Calculated properties

At the MACE-MPA-0 (machine-learned potential) level, Zn2SiO4 in I-42m shows a lowest optical phonon at the zone centre (negative if imaginary) of 132.6 cm⁻¹. According to SG4, CsRb2TlCl6 in R3 has a lowest optical phonon at the zone centre (negative if imaginary) of 38.00 cm⁻¹, a mean electronic relative permittivity of 2.625, a long-wavelength refractive index (mean over directions) of 1.620 and a birefringence (extraordinary less ordinary index) of -0.007. At the PBEsol level, SrLu2S2H4 in I4/mmm shows a lowest optical phonon at the zone centre (negative if imaginary) of 71.19 cm⁻¹. At the MACE-MPA-0 (machine-learned potential) level, NbOsAs in F-43m shows a lowest optical phonon at the zone centre (negative if imaginary) of 151.5 cm⁻¹. At the HSE06 level, zircon-type ScVO4 in I41/amd (at 6 GPa) shows a lowest optical phonon at the zone centre (negative if imaginary) of 88.27 cm⁻¹. At the r²SCAN level, Ga2Se3 in I41md (+1.2% biaxial strain in the (001) plane) shows a lowest optical phonon at the zone centre (negative if imaginary) of 47.79 cm⁻¹, a mean electronic relative permittivity of 5.416, a long-wavelength refractive index (mean over directions) of 2.327 and a birefringence (extraordinary less ordinary index) of -0.082. Experiment gives unstrained Ga2Se3 (F-43m) a refractive index of 2.7 (Wemple-DiDomenico fit to the index from reflectance below the gap). Experiment gives unstrained Ga2Se3 (phase not stated) an electronic permittivity of 8.9. At the PET-OMat-S (machine-learned potential) level, In4Al2PSb5 in P3m1 (+3% equibiaxial strain in (0001), other strain components zero) shows a lowest optical phonon at the zone centre (negative if imaginary) of 24.37 cm⁻¹. At the PBEsol level, PbRuF6 in R-3 shows a lowest optical phonon at the zone centre (negative if imaginary) of 86.36 cm⁻¹. At the rVV10 level, NiPSe3 in C2/m (remark: not the ground state) shows a lowest optical phonon at the zone centre (negative if imaginary) of 68.92 cm⁻¹. At the PBEsol level, Y4Au3Zn in P4/mmm shows a lowest optical phonon at the zone centre (negative if imaginary) of 42.77 cm⁻¹. At the r²SCAN level, ZnIn2Se4 in P-42m (+2% equibiaxial strain in (001)) shows a lowest optical phonon at the zone centre (negative if imaginary) of 56.06 cm⁻¹. At the BEEF-vdW level, VTaCSe2 in P3m1 shows a lowest optical phonon at the zone centre (negative if imaginary) of 101.4 cm⁻¹.